{"formula": "C6H12Cl2MnN4O2", "sg": "P21/c", "xc": "r²SCAN+rVV10", "atomic volume [Å3/atom]": 10.5, "expt.": "volume = 10.96 Å³/atom (100 K, diffraction)"}
{"formula": "orthorhombic MgRuB", "sg": "Cmcm", "xc": "r2SCAN meta-GGA", "magnitude of e²qQ/h at the Ru site [MHz]": 51.9, "Ru NQR frequency ν_NQR (highest line) [MHz]": 15.6, "principal component of the electric field gradient at the boron site [×10²¹ V/m²]": 1.12, "electric field gradient asymmetry η at the boron nucleus": 0.18, "magnitude of e²qQ/h at the B site [MHz]": 1.10, "B NQR frequency ν_NQR (highest line) [MHz]": 0.555}